Simulation summary

HSEsol gives ScAg5 in C2/m, monoclinic ((010) in-plane biaxial strain of +2%, no out-of-plane cell relaxation) a density of states within about 0.2 eV of the Fermi energy of 0.388 states/eV per atom, a strain energy of 8.252 meV/atom and a mean in-plane normal stress in the tension-positive convention of 3.626 GPa.
r²SCAN+rVV10 predicts that YFe2NiGa4 in R-3m, rhombohedral has a density of states within about 0.2 eV of the Fermi energy of 0.454 states/eV per atom, a spin polarization around the Fermi energy of -12.03 % and a maximum atom-resolved spin moment of 2.579 Bohr magnetons.
rSCAN gives Mg3Pt2In2 in R-3m, rhombohedral a density of states within about 0.2 eV of the Fermi energy of 0.278 states/eV per atom.
DFT-r2SCAN gives WC-type zirconium monotelluride (+1.2% [11-20] uniaxial strain) a density of states within about 0.2 eV of the Fermi energy of 0.146 states/eV per atom, a strain energy of 0.940 meV/atom and a longitudinal stress in uniaxial tension (+) or compression (−) of 1.109 GPa.
OFR2 gives Ti4AlC2Se in P-6m2 a density of states within about 0.2 eV of the Fermi energy of 0.264 states/eV per atom.
optB88-vdW predicts that Mn4Fe3Ni in P-4m2, tetragonal has a density of states within about 0.2 eV of the Fermi energy of 1.507 states/eV per atom, a spin polarization around the Fermi energy of 9.03 % and a maximum atom-resolved spin moment of 1.258 Bohr magnetons.
SCAN predicts that CoZn6Pd in P4/mmm, tetragonal has a density of states within about 0.2 eV of the Fermi energy of 0.483 states/eV per atom.
DFT-r2SCAN gives NpIr2Si2 in P4/nmm (remark: not the ground state) a density of states within about 0.2 eV of the Fermi energy of 0.768 states/eV per atom, a spin polarization around the Fermi energy of 43.77 % and a maximum atom-resolved spin moment of 3.473 Bohr magnetons.
SCAN gives TlFeH6 in R-3 (remark: not the ground state) a density of states within about 0.2 eV of the Fermi energy of 0.419 states/eV per atom, a spin polarization around the Fermi energy of -71.88 % and a maximum atom-resolved spin moment of 2.131 Bohr magnetons.
MS-B86bl predicts that ZrTeS2 in Pm has a density of states within about 0.2 eV of the Fermi energy of 0.053 states/eV per atom.
DFT-PBEsol predicts that ScIrFeB2 in I-4m2, tetragonal has a density of states within about 0.2 eV of the Fermi energy of 0.755 states/eV per atom, a spin polarization around the Fermi energy of -37.87 % and a maximum atom-resolved spin moment of 1.163 Bohr magnetons.
WC predicts that Pt2Cu3Ga2 in R3m, rhombohedral has a density of states within about 0.2 eV of the Fermi energy of 0.401 states/eV per atom.
r²SCAN+SOC predicts that Pt3Cu5 in Cmmm, orthorhombic has a density of states within about 0.2 eV of the Fermi energy of 0.554 states/eV per atom.
r²SCAN+rVV10 predicts that BaAu2As2 in P21/m, monoclinic has a density of states within about 0.2 eV of the Fermi energy of 0.386 states/eV per atom.
DFT (LDA) predicts that Pb4SiGe3 in Pmm2, orthorhombic (constrained to the Sn4SiGe3 lattice) has a density of states within about 0.2 eV of the Fermi energy of 0.236 states/eV per atom.
SCAN predicts that In3O in P6322, hexagonal has a density of states within about 0.2 eV of the Fermi energy of 0.184 states/eV per atom.
vdW-DF2 predicts that ZrRuCoGa in F-43m, cubic has a density of states within about 0.2 eV of the Fermi energy of 0.147 states/eV per atom.
DFT-PBEsol gives Hf2ZrO in Cc, monoclinic ((001)-plane biaxial strain: +1%) a density of states within about 0.2 eV of the Fermi energy of 0.359 states/eV per atom, a strain energy of 2.938 meV/atom and a mean in-plane normal stress in the tension-positive convention of 2.728 GPa.
MVS gives La3Pd2Ge4 in C2/m (+0.5% uniaxial strain along [010]) a density of states within about 0.2 eV of the Fermi energy of 0.469 states/eV per atom.
PBEsol+SOC gives Rh4NiCu in P3m1, trigonal (-2.4% [0001] uniaxial strain) a density of states within about 0.2 eV of the Fermi energy of 1.514 states/eV per atom, a maximum atom-resolved spin moment of 0.658 Bohr magnetons and a largest magnitude of the atomic orbital moment μL of 0.055 Bohr magnetons.
SOGGA11 gives Co4Pt5 in I4/mmm, tetragonal a density of states within about 0.2 eV of the Fermi energy of 1.031 states/eV per atom, a spin polarization around the Fermi energy of -40.66 % and a maximum atom-resolved spin moment of 1.831 Bohr magnetons.
DFT-PBEsol gives Ti3NbC2N2 in R-3m, rhombohedral (under 9 GPa) a density of states within about 0.2 eV of the Fermi energy of 0.350 states/eV per atom.
DFT-HSE06 predicts that BaAg2AlTe4 in I-42m has a density of states within about 0.2 eV of the Fermi energy of 0.332 states/eV per atom.
HISS gives Heusler MnPd2In ((001)-plane biaxial strain: +2%) a density of states within about 0.2 eV of the Fermi energy of 0.322 states/eV per atom, a spin polarization around the Fermi energy of -17.64 % and a maximum atom-resolved spin moment of 4.564 Bohr magnetons. In experiments on unstrained MnPd2In (Fm-3m), the ordered moment is 4.3 μB (powder, for Mn, neutron diffraction).
rev-vdW-DF2 predicts that Hf2NbAl in Cmcm, orthorhombic has a density of states within about 0.2 eV of the Fermi energy of 0.825 states/eV per atom.
DFT-r2SCAN predicts that SrZrSb in I4/mmm, tetragonal ((001)-plane biaxial strain: +2.4%) has a density of states within about 0.2 eV of the Fermi energy of 0.969 states/eV per atom, a strain energy of 9.658 meV/atom and a mean in-plane normal stress in the tension-positive convention of 2.091 GPa.
DFT-HSE06 gives YCo in P63/mmc (on the lattice of YRu) a density of states within about 0.2 eV of the Fermi energy of 0.545 states/eV per atom, a spin polarization around the Fermi energy of -16.01 % and a maximum atom-resolved spin moment of 1.750 Bohr magnetons.
DFT-r2SCAN predicts that Co3Ni2 in R-3m has a density of states within about 0.2 eV of the Fermi energy of 0.911 states/eV per atom, a spin polarization around the Fermi energy of -71.11 % and a maximum atom-resolved spin moment of 1.941 Bohr magnetons.
TASK predicts that Nb3MoAs6 in Cm, monoclinic (under 12 GPa) has a density of states within about 0.2 eV of the Fermi energy of 0.283 states/eV per atom.
MS-PBEl predicts that AgCuIn in I4/mmm has a density of states within about 0.2 eV of the Fermi energy of 0.399 states/eV per atom.
rev-vdW-DF2 predicts that HfSnVS6 in P312 has a density of states within about 0.2 eV of the Fermi energy of 0.422 states/eV per atom, a spin polarization around the Fermi energy of 57.20 % and a maximum atom-resolved spin moment of 0.911 Bohr magnetons.
DFT-r2SCAN gives K2OsBr6 in Fm-3m (+2% uniaxial strain along [111], other dimensions held) a density of states within about 0.2 eV of the Fermi energy of 0.599 states/eV per atom, a spin polarization around the Fermi energy of -100 %, a maximum atom-resolved spin moment of 1.523 Bohr magnetons, a strain energy of 0.983 meV/atom and a longitudinal stress in uniaxial tension (+) or compression (−) of 0.525 GPa.